Calculated properties

## ScAlN2 (Pmmn), +3% uniaxial strain along [100]
BLYP results
average volume per atom: 10.5 Å3/atom

## Cu2InAlO4 (P2/m)
PET-OMAD-S (machine-learned potential) results
Voigt–Reuss–Hill shear modulus: 52.70 GPa
E_Hill: 141.8 GPa
Poisson's ratio (Voigt–Reuss–Hill average): 0.346
speed of sound (longitudinal, polycrystalline): 6.156 km/s
transverse sound velocity v_t of the polycrystalline aggregate: 2.990 km/s
Debye temperature from elastic constants: 440.3 K

## ordered W₀.₅Mo₀.₅Al (Pm)
TM results
ΔH_f: -0.09 eV per atom

## RuPtO₄ (Cmmm), under biaxial strain of -2.4% in the (001) plane
DFT (r2SCAN) results
longest Ru bond length in the first coordination shell: 1.976 Å
strain perpendicular to the (001) plane: 1.742 %

## FeCo₂PdN (P4/mmm), strained +3.38% in shear between [110] and [001]
hybrid DFT (HSE06) results
remark: doubtful: the differences between the cells may be largely numerical noise or rounding; without LO-TO splitting
highest optical phonon frequency at Γ: 688 cm-1

## Ti₂ZrVGe₂ (P-4m2)
DFT-PBEsol results
ΔH_f: -0.54 eV per atom

## stibnite-type bismuth sulfide, under biaxial strain of -0.75% in the (100) plane
sX-LDA results
calculated VBM–CBM gap: 1.67 eV
measured: unstrained Bi2S3 (orthorhombic, Pnma): band gap = 1.3 eV

## ordered Nb₀.₅Ta₀.₅SiC₂ (P3m1), -2.4% [11-20] uniaxial strain
DFT-PBEsol results
lowest q = 0 optical phonon frequency ν_opt (minus sign if imaginary): 70.28 cm-1

## Li₂AuSi (F-43m)
DFT (r2SCAN) results
density of electronic states g(E) within roughly 0.2 eV on either side of the Fermi level: 0.245 states/eV per atom
mean carrier speed at the Fermi energy: 10.06 10⁵ m/s
direction-averaged Drude plasma frequency: 7.051 eV
mean ρ_0 × λ over crystal directions: 10.46 10⁻¹⁶ Ω m²

## Zn₃Ge₅ (R-3m)
M11-L results
remark: doubtful
density of electronic states g(E) within roughly 0.2 eV on either side of the Fermi level: 0.342 states/eV per atom

## Na2Be2SbAs (P-6m2), 1 + 1 superlattice
r²SCAN+D3(BJ) results
average volume per atom: 20.3 Å3/atom

## Mg₂YSi₂ (P4/mmm), under biaxial strain of +0.8% in the (001) plane
DFT (r2SCAN) results
calculated VBM–CBM gap: 0.00 eV